Simulation summary

formula, space group, system, expt., functional, remark, result
Li2AlGaTe4, No. 82, -, -, WC, -, calculated energy gap 1.65 eV
Pt4Cu3, R3, "neutral Pt-on-Cu antisite, 28-atom cell", -, PBEsol, -, average DOS within approximately ±0.4 eV of the Fermi level 0.847 states/eV per atom
Mg3ZrCu4, No. 166, "(10-10)-oriented surface, 3.8 Å film", -, LDA, -, average DOS within approximately ±0.2 eV of the Fermi level 0.707 states/eV per atom
Ta3ZnC2, No. 194, "boron atom occupying a carbon lattice site (B_C), 1 in 16", -, PBEsol, -, average DOS within approximately ±0.4 eV of the Fermi level 0.374 states/eV per atom
Ti2Cu3Al, No. 194, "gallium atom occupying an aluminum lattice site (Ga_Al), 1 in 6", -, HSE06, -, average DOS within approximately ±0.4 eV of the Fermi level 0.400 states/eV per atom; spin polarization ratio near the Fermi energy -1.43 %; total spin moment ms of the cell 20.7 μ_B; largest single-site spin moment (m_max) 1.376 μ_B
RhCoAl2, Fm-3m, "(110) surface, 8.2 Å film", -, WC, -, workfunction 4.93 eV
KAg3ZrSeS3, R3m, -, -, r²SCAN, -, bulk elastic modulus 28 GPa
Rb4KH5, R-3m, "Ca substituting for Rb (site 2 of 2), 1 in 12", -, SevenNet-0 (machine-learned potential), -, ΔE_sub -1.05 eV
Sn6Ge7Si3, No. 6, "neutral tin-on-germanium antisite defect (Sn_Ge) (site 2 of 7), 32-atom cell, from the pure elements", -, r²SCAN, -, formation energy E_f -0.07 eV
WMoSSe3, No. 11, "freestanding sheet, 4 layers", -, r2SCAN+D3(BJ)-ATM, -, IP 5.00 eV
trirutile NiTa2O6, -, -, "ordered moment = 1.93 μB (tri-rutile, for Ni, 2 K, neutron powder diffraction)", B3LYP, -, calculated width of the largest electronic gap close to EF 4.430 eV; calculated energy of the lowest unoccupied state relative to the highest occupied state 4.430 eV; largest single-site spin moment (m_max) 1.727 μ_B
Al5As2Sb3, No. 8, -, -, PET-OMat-S (machine-learned potential), -, E_f -0.26 eV atom⁻¹
TaVB3, No. 63, "neutral boron-on-vanadium antisite defect (B_V), 50-atom cell, from the pure elements", -, HSE06, doubtful: it includes the strain energy of another functional's geometry, formation energy E_f 5.16 eV
In3B2PAs4, No. 44, "(100)-oriented surface, 7.6 Å film", -, HISS, -, IP 4.63 eV
In4Se5S3, No. 8, -, -, LDA, doubtful: it includes the strain energy of another functional's geometry, enthalpy of mixing ΔH_mix from the C2/m end members InSe2 and InS2 13.02 meV per atom
InAl4P2Sb3, Cm, -, -, PBEsol, doubtful, CBM effective mass 0.33 mₑ
Sc4GaC2Bi, No. 187, "neutral vacant scandium site (Vac_Sc) (site 1 of 2), 32-atom cell, from the pure elements", -, PBEsol, -, formation energy E_f 4.81 eV
NiCu5, C2/m, "(100) surface, 11.3 Å film", -, r²SCAN, -, workfunction 4.50 eV
MgMn5O8, No. 119, -, -, PBEsol, not the ground state, largest single-site spin moment (m_max) 4.286 μ_B
CuC2NH2Br, P-1, "sheet, 1 layer", -, HSE06+D3, -, EA 3.35 eV
K2SrZn2Se2S2, Cm, -, -, vdW-DF-cx, doubtful: it includes the strain energy of another functional's geometry, enthalpy of mixing ΔH_mix from the C2/m end members K2SrZn2S4 and K2SrZn2Se4 4.871 meV per atom
Sc2Cu2Zn3, No. 12, -, -, r²SCAN, -, unit cell dimension a 9.048 Å; length of lattice vector b 4.124 Å; lattice constant c 6.351 Å; mass per unit volume 6.234 g/cm^3; nearest-neighbor distance averaged over all atoms 2.539 Å; lattice parameter β (conventional cell) 111.8 °
Y2ScTe2, P4/mbm, "(101) surface, 12.4 Å film", -, HSE06, -, average DOS within approximately ±0.2 eV of the Fermi level 0.636 states/eV per atom
TiO2-II, Pbcn, "Pb substituting for Ti, 1 in 8", -, HSE06, doubtful: it includes the strain energy of another functional's geometry, ΔE_sub 7.83 eV